Simulation summary

Task: estimate the DFT (LDA) result for cubic ZnCd<sub>3</sub>O<sub>4</sub> in P-43m (-1% biaxial strain in the (111) plane).
Answer: energy relative to the unstrained cell 1.327 meV/atom and mean in-plane stress, positive in tension -1.465 GPa

Task: estimate the optB88-vdW result for monoclinic CdSn<sub>5</sub>S<sub>6</sub> in Pm (+0.75% biaxial strain in the (010) plane).
Answer: calculated band gap 0.59 eV

Q: What does DFT (PBE) give for orthorhombic Pt<sub>2</sub>TaSi in Pmc2<sub>1</sub> (+1.5% uniaxial strain along [001])?
A: The calculated band gap is 0.00 eV.

Q: What does hybrid DFT (HSE06) give for Pb2ZnSeTe2 in P3m1?
A: The calculated smallest direct gap is 1.387 eV.

Q: What does DFT (PBE) give for rhombohedral In<sub>3</sub>Ga<sub>2</sub>P<sub>2</sub>As<sub>3</sub> in R3m?
A: The formation energy is -0.25 eV/atom.

Task: estimate the rSCAN result for Ga2S2Te in I4/mmm (on the lattice of In2S2Te).
Answer: density of states within about 0.2 eV of the Fermi level 0.907 states/eV per atom

Q: What does PET-OMat-S (machine-learned potential) give for tetragonal Al<sub>2</sub>PSb in P-4m2 (remark: without LO-TO splitting)?
A: The highest zone-center phonon frequency is 371 cm-1.

Q: What does hybrid DFT (HSE06) give for CdSb-type ZnAs (+2.4% uniaxial strain along [010]) (remark: doubtful: the k-points may have missed a band edge, or a crossing of bands)?
A: The calculated smallest direct gap is 1.161 eV.

Task: estimate the revTPSS result for hexagonal NbReS<sub>2</sub>Se<sub>2</sub> in P-6m2.
Answer: calculated band gap 0.00 eV

Task: estimate the rVV10 result for trigonal MgSn<sub>3</sub>Zn<sub>2</sub>O<sub>6</sub> in P3m1 (remark: doubtful).
Answer: hole mass (harmonic mean over directions) 3.318 m_e

Q: What does B3LYP give for InN?
A: The calculated smallest direct gap is 1.117 eV.
Experimentally, InN (P63mc) has a band gap of 0.7 eV (photoluminescence).

Q: What does DFT (r2SCAN) give for monoclinic Sc<sub>5</sub>In<sub>2</sub>N<sub>7</sub> in C2/m (-0.75% biaxial strain in the (001) plane)?
A: The volume is 11.7 Å³/atom.